formula, space group, case, functional, remark, result, expt.
Pd3P2S8, P-3m1, -1% biaxial strain in the (0001) plane, PBE+D3(BJ), -, average electron effective mass 1.06 m_0, -
F₆MnNaPb, P321, -, PBE+U, -, atomic volume 15 Å3/atom, -
AlAsBiIn, Pmm2, biaxially strained by -2% in the (100) plane, RPBE, -, atomic volume 31 Å3/atom, -
CoNiSi₂, Pmn2₁, in the CoNiGe₂ lattice, DFT (PBEsol), -, DOS within ~0.2 eV of E_F 0.359 states/eV per atom, -
O₆Pb₂SnZr, Pmm2, uniaxial [100] strain of +0.75%, DFT (PBE), -, atomic volume 15 Å3/atom, -
CoCuNi₂, P6̄m2, -, PET-OMat-S (machine-learned potential), -, atomic volume 11 Å3/atom, -
AlLaO₆PbTi, P4/nmm, -, DFT (PBEsol), -, ΔE_f -2.9 eV atom⁻¹, -
GeSc₂Se₂Te₂, Imm2, P = 1 GPa, MACE-MPA-0 (machine-learned potential), -, atomic volume 26 Å3/atom, -
MnNaO₂, P1̄, biaxially strained by -1% in the (001) plane, DFT (PBE), -, max. atomic spin moment m_s 3.761 μ_B, "unstrained MnNaO2 (P-1): ordered moment = 2.92 μB (for Mn, neutron powder diffraction)"
HfZrSiGeO8, I-4m2, -, SevenNet-0 (machine-learned potential), -, lowest q = 0 optical phonon frequency ν_opt (minus sign if imaginary) 119.5 cm^-1, -
AlInO₃, P6₃/mmc, -, MACE-MPA-0 (machine-learned potential), -, lowest q = 0 optical phonon frequency ν_opt (minus sign if imaginary) 91.36 cm^-1, -
cubic CoSe₂, -, -, DFT (PBEsol), -, atomic volume 16 Å3/atom, volume = 16.76 Å³/atom (diffraction)
4H-SiC, P63mc, +1.6% uniaxial strain along [1-100], DFT (PBEsol), -, mean transverse normal strain -0.233 %, -
BaBr₂CaF₂, R3m, -, DFT (PBEsol), -, atomic volume 26 Å3/atom, -
GaInSe₃, R32, -, DFT (PBEsol), -, atomic volume 23 Å3/atom, -
Cl₂IIn₃, P6̄m2, -, MACE-MPA-0 (machine-learned potential), -, lowest q = 0 optical phonon frequency ν_opt (minus sign if imaginary) -43.65 cm^-1, -
Cl₈InTa, P2, -, PET-OMat-S+D3(BJ) (machine-learned potential), -, bulk modulus K 10 GPa, -
Ge3Sb2Se3Te3, C2/m, +1.6% biaxial strain in the (001) plane, MACE-MPA-0 (machine-learned potential), -, energy relative to the unstrained structure 3.735 meV per atom; direction-averaged in-plane stress σ_ip (positive for tension) 1.316 GPa, -
C₂NbW, R3̄m, -, DFT (PBE), -, DOS within ~0.2 eV of E_F 0.429 states/eV per atom; mean Fermi speed 6.949 10⁵ m/s, -
HfS₆SnSr₂, C2/m, P = 1.5 GPa, DFT (PBE), doubtful: the gap is so narrow that the bands may be crossed or inverted, calculated band-gap energy 0.1 eV, -
Heusler Fe₂MnSi, -, uniaxial [111] strain of +1%, DFT (PBEsol), -, unit-cell edge length a 5.531 Å; D_calc 7.643 g/cm³; nearest-neighbor distance averaged over all atoms 2.388 Å; minimum first-shell coordination distance d_min of Si 2.388 Å; distance from Si to its farthest first-shell neighbor 2.418 Å; mean transverse normal strain -0.205 %, unstrained Fe2MnSi (Fm-3m): a = 5.669 Å (X-ray diffraction)
hexagonal La₂O₃, -, -, r2SCAN meta-GGA, -, bulk modulus K 122 GPa, "bulk modulus = 102 GPa (powder, high-pressure X-ray diffraction)"
Sb₅Sn, R32, in the Au₅Sn lattice, DFT (PBEsol), -, DOS within ~0.2 eV of E_F 0.466 states/eV per atom, -
BaO₉Sr₂Ti₃, P4/mmm, biaxially strained by +1.6% in the (001) plane, r2SCAN meta-GGA, -, atomic volume 13 Å3/atom, -